First-principles data

Crystal; Symmetry; System; expt.; Functional; Remark; Highest zone-center phonon [cm⁻¹]
La4CdOS6; P63mc; -; -; r2SCAN; without LO-TO splitting; 375
La2Ag4ZnPb; R-3m; -; -; PET-OMAD-S (machine-learned potential); without LO-TO splitting; 158
SC16 CuBr; -; pressurized to 6 GPa; CuBr (F-43m) at ambient pressure: highest zone-centre phonon = 135 cm⁻¹ (77 K, inelastic neutron scattering); PBE; without LO-TO splitting; 224
MoSSe; P-3m1; -; MoSSe (Janus 2H-type monolayer, P3m1): highest zone-centre phonon = 444 cm⁻¹ (monolayer, 10 K, Raman); MACE-MPA-0+D3(BJ) (machine-learned potential); without LO-TO splitting; 425
CuAu-type InGaP2; -; -; InGaP2 (alloy, F-43m): highest zone-centre phonon = 372 cm⁻¹ (infrared transmission); vdW-DF2; without LO-TO splitting; 302
In3GaSe3S; P3m1; pressurized to 8 GPa; -; r²SCAN+rVV10; without LO-TO splitting; 318
HfZrN2; P4/mmm; (001) plane strained biaxially by +1.6%, remaining dimensions unchanged; -; r2SCAN; without LO-TO splitting; 511
K2Na2GeSe4; Fddd; -; -; r2SCAN; without LO-TO splitting; 288
TeSe; P4/mmm; uniaxial strain ε = -0.75% along [110]; -; PET-OMAD-S (machine-learned potential); without LO-TO splitting; 142
TiWC; P3m1; -; -; r2SCAN; without LO-TO splitting; 677
NbSeTe; P-6m2; -; -; PBE+D3(BJ); without LO-TO splitting; 289
w-BN; P63mc; -2.25% (0001) biaxial strain; unstrained BN (hexagonal, P63/mmc): highest zone-centre phonon = 1370 cm⁻¹ (Lorentz oscillator parameters from literature infrared data); PET-OMat-S (machine-learned potential); without LO-TO splitting; 1149
Li2TaPO6; R-3; -; -; PBE; without LO-TO splitting; 904
wurtzite InP; P63mc; -; InP (zinc blende, F-43m): highest zone-centre phonon = 302 cm⁻¹ (confocal micro-Raman); AM05; without LO-TO splitting; 325
SrCuP; P63/mmc; -; -; MACE-MPA-0 (machine-learned potential); without LO-TO splitting; 238
rock-salt SnS; Fm-3m; -; -; PBEsol; without LO-TO splitting; 71
AgCu3O8; Amm2; -; -; MACE-MPA-0 (machine-learned potential); "doubtful: it relaxed to a cell whose proportions differ from the given one's by over 8%; without LO-TO splitting"; 521
WMo2CrN4; P-3m1; -; -; SevenNet-0 (machine-learned potential); without LO-TO splitting; 614
α-quartz SiO2; P3121; at 20 GPa; SiO2 (P3221) at ambient pressure: highest zone-centre phonon = 1157 cm⁻¹ (1.5 K, infrared reflectivity fit); Vashishta (force field); without LO-TO splitting; 816
rutile (TiO2); -; uniaxial strain ε = +2% along [001]; unstrained TiO2 (rutile, P42/mnm): highest zone-centre phonon = 826 cm⁻¹ (Raman-active B2g mode); PBE; without LO-TO splitting; 766
PbGe; F-43m; on the lattice of SnGe; -; PBE; without LO-TO splitting; 198
CaPbNb2O6; P4/mmm; -; -; MACE-MPA-0 (machine-learned potential); without LO-TO splitting; 604
CuZnS2; P-4m2; -; -; PBEsol; without LO-TO splitting; 322
HfTiSe4; P-4m2; -; -; MACE-MPA-0 (machine-learned potential); without LO-TO splitting; 217